[r2SCAN meta-GGA] trigonal CsBiMo2O8 (cesium bismuth molybdate) (P-3, No. 147): m_e* (DOS) = 6.2 m₀, conduction band effective density of states N_c at 300 K = 3.8e+20 cm⁻³, splitting between the lowest and second-lowest conduction bands = 0.00 eV, hole mass = 5.5 m₀, density of states effective mass of holes = 6.9 m₀, effective DOS N_v (T = 300 K) = 4.6e+20 cm⁻³
[r2SCAN+rVV10] C10H16Cl2N4O8 (P-1): C24 = 0.7 GPa, C25 = -0.5 GPa, C26 = -4.0 GPa, C34 = -1.7 GPa, C35 = -10.8 GPa, C36 = 0.2 GPa
[r2SCAN meta-GGA] TlSmMo2O8 (P4/nnc): Mo–O nearest-neighbor distance = 1.77 Å, Sm–O nearest-neighbor distance = 2.42 Å, Tl–O nearest-neighbor distance = 3.01 Å
[r2SCAN+rVV10 shifted to the HSE06 gap] monoclinic CaN2I2 (C2/m, No. 12): direct absorption onset at α = 1 μm⁻¹ = 5.57 eV, calculated blueshift of the absorption onset from the bandgap = 0.68 eV, direct absorption onset at α = 10 μm⁻¹ = 5.60 eV, direct contribution to the absorption coefficient at 589 nm = 0.00 per μm, ideal solar conversion efficiency of a 0.5 micron thick PV cell without phonon-assisted absorption = 0.0 %
[HSE06 hybrid DFT] monoclinic Zn2CrTa2O8 (C2/c, No. 15): max abs(m) in Cr atomic spheres = 3.11 μ_B
[r2SCAN meta-GGA] tetragonal SmCoSb2 (P4/nmm, No. 129): maximum atomic-sphere spin moment excluding 4f moments = 1.36 μ_B
[r2SCAN meta-GGA] monoclinic Zr3NiGa3 (C2/m, No. 12): imaginary part of the interband dielectric function at 0.5 eV = 78, imaginary part of the interband dielectric function at 0.75 eV = 46, imaginary part of the interband dielectric function at 1 eV = 30, imaginary part of the interband dielectric function at 1.25 eV = 21, imaginary part of the interband dielectric function at 1.5 eV = 20, imaginary part of the interband dielectric function at 2 eV = 15
[r2SCAN meta-GGA] tetragonal BaPd2S3 (P4_12_12, No. 92): V/N = 23.9 Å3/atom
[r2SCAN meta-GGA] hexagonal Mg4Ir2InSi (P-6m2, No. 187): V/N = 18.0 Å3/atom
[r2SCAN meta-GGA] monoclinic CsUBS4 (P2_1/m, No. 11): convex hull distance ΔE_hull = 0.0 meV per atom, cohesion energy = 4.83 eV/atom, density = 4.91 g/cc, ΔH_f (incl. SOC) = -1.374 eV/atom
[r2SCAN+rVV10] monoclinic TiSbO3Cl (C2/m, No. 12): convex hull distance ΔE_hull = 29 meV per atom, cohesion energy = 5.26 eV/atom, density = 4.53 g/cc, ΔH_f (incl. SOC) = -2.323 eV/atom
[r2SCAN meta-GGA] Sr6Ag5Zn (Cmmm): reflectance dip wavelength = 580 nm, dip reflectivity R_dip = 37 %
[r2SCAN meta-GGA] Ti2Fe4GaAl (P4/mmm): Ga 4p orbital occupancy per atom = 2.7, band center ε_4p − E_F of occupied Ga states = -3.32 eV, Al 3p orbital occupancy per atom = 2.6, band center ε_3p − E_F of occupied Al states = -3.16 eV
[r2SCAN meta-GGA] tetragonal Ti2VPtC (P4/mmm, No. 123): imaginary part of the interband dielectric function at 3 eV = 19, imaginary part of the interband dielectric function at 5 eV = 9.8
[r2SCAN+U] triclinic Co2CrV3(PO4)6 (P1, No. 1): principal EFG component V_zz at the Cr site = 0.61 ×10²¹ V/m², Cr quadrupolar asymmetry parameter η_Q = 0.35, magnitude of the Cr quadrupole coupling constant = 2.21 MHz, highest NQR transition frequency for Cr = 1.13 MHz
[r2SCAN meta-GGA] cubic TaNi3Se4 (P-43m, No. 215): modulus of the Ni atomic spin moment with SO coupling = 0.81 μ_B, net spin moment with SOC = 2.99 μB per formula unit
[r2SCAN meta-GGA] cubic PdPt2Se4 (Fd-3m, No. 227): average volume of palladium atoms by Bader partitioning = 23.0 Å³, average volume of platinum atoms by Bader partitioning = 18.0 Å³, average volume of selenium atoms by Bader partitioning = 22.0 Å³
[r2SCAN meta-GGA] cubic Hf3Au (Pm-3n, No. 223): Hf 5d orbital occupancy per atom = 3.1, band center ε_5d − E_F of occupied Hf states = -1.57 eV, Au 5d orbital occupancy per atom = 9.4, band center ε_5d − E_F of occupied Au states = -5.32 eV
[r2SCAN+rVV10] orthorhombic PbO (lead(II) oxide) (Cmce, No. 64): calculated minimum direct band gap = 2.30 eV, calculated band gap in the presence of spin-orbit coupling = 1.94 eV; vs observed: PbO (P4/nmm): smallest direct gap = 2.84 eV (300 K, optical absorption); PbO (α, P4/nmm): band gap = 1.96 eV (direct)
[r2SCAN meta-GGA] tetragonal MoIr3Al2 (P4/mmm, No. 123) (remark: metallic, and in good metals electrons carry most of the heat): ratio of bulk modulus to shear modulus = 1.68, longitudinal acoustic velocity = 5.87 km/s, shear-wave speed c_s = 3.38 km/s, v_m = 3.76 km/s, Debye temperature θ_D = 466 K, amorphous limit of the lattice thermal conductivity = 1.2 W/(m K)
[r2SCAN shifted to the HSE06 gap] cubic HeZn6O6 (Pm-3, No. 200): static index of refraction (electronic only) = 1.78, ion-clamped dielectric constant = 3.19, real refractive index (589 nm) = 1.84, Abbe value = 15, direct absorption onset at α = 1 μm⁻¹ = 3.06 eV, calculated blueshift of the absorption onset from the bandgap = 0.00 eV
[r2SCAN meta-GGA] monoclinic CaAu2Al3 (C2/m, No. 12): small-sphere absorption in water over the 400–700 nm range = 21 μm²/μm³, small-sphere absorption in water over the 700–1350 nm range = 4.7 μm²/μm³
[r2SCAN meta-GGA] tetragonal CaNi2SiAs (I4mm, No. 107): magnitude of the Ni quadrupole coupling constant = 4.18 MHz, highest NQR transition frequency for Ni = 2.15 MHz, principal EFG component V_zz at the Si site = 3.99 ×10²¹ V/m², Si quadrupolar asymmetry parameter η_Q = 0.00, principal EFG component V_zz at the As site = 9.99 ×10²¹ V/m², As quadrupolar asymmetry parameter η_Q = 0.00
[r2SCAN meta-GGA] Ti2Rh6B (Fm-3m): shear modulus μ = 121 GPa, modulus of elasticity in tension = 312 GPa, Poisson's ratio = 0.29, density = 10 g/cc, bulk modulus B = 251 GPa, A^U = 0.04
[r2SCAN meta-GGA] monoclinic Sr3Pd2Sn4 (C2/m, No. 12): C46 = -0.9 GPa
[r2SCAN meta-GGA] orthorhombic SrTm2S4 (Pnma, No. 62): V/N = 23.8 Å3/atom
[r2SCAN+rVV10] monoclinic Rb2YNpTe4 (P2/m, No. 10): principal EFG component V_zz at the Y site = 0.60 ×10²¹ V/m², Y quadrupolar asymmetry parameter η_Q = 0.42
[r2SCAN meta-GGA] BaHgSn (P63/mmc): −ε_1/ε_2 at 633 nm = 0.43, total solar absorptance of an opaque surface = 49 %, fraction of daylight transmitted by a 10-nm-thick film = 38 %, spectral extent of optical hyperbolicity = 0.00 eV, ⟨ε_2^inter⟩ (800–2500 nm) = 24
[r2SCAN meta-GGA] tetragonal ScPt2Au (I4/mmm, No. 139): imaginary part of the interband dielectric function at 0.5 eV = 2.8, imaginary part of the interband dielectric function at 0.75 eV = 4.6, imaginary part of the interband dielectric function at 1 eV = 13, imaginary part of the interband dielectric function at 1.25 eV = 22, imaginary part of the interband dielectric function at 1.5 eV = 27, imaginary part of the interband dielectric function at 2 eV = 28
[r2SCAN meta-GGA] tetragonal CaAu2Ga6 (P4/mmm, No. 123): imaginary part of the interband dielectric function at 0.5 eV = 76, imaginary part of the interband dielectric function at 0.75 eV = 69, imaginary part of the interband dielectric function at 1 eV = 79, imaginary part of the interband dielectric function at 1.25 eV = 58, imaginary part of the interband dielectric function at 1.5 eV = 43, imaginary part of the interband dielectric function at 2 eV = 27
[r2SCAN with spin–orbit coupling] monoclinic Rb6I5Br (C2/m, No. 12): r2SCAN+SOC band gap = 4.22 eV
[r2SCAN+rVV10] monoclinic La6CoPt2Br3 (C2/m, No. 12): La 5d orbital occupancy per atom = 2.1, band center ε_5d − E_F of occupied La states = -2.31 eV, La 4f orbital occupancy per atom = 0.2, band center ε_4f − E_F of occupied La states = -2.34 eV, Co 3d orbital occupancy per atom = 7.9, band center ε_3d − E_F of occupied Co states = -1.86 eV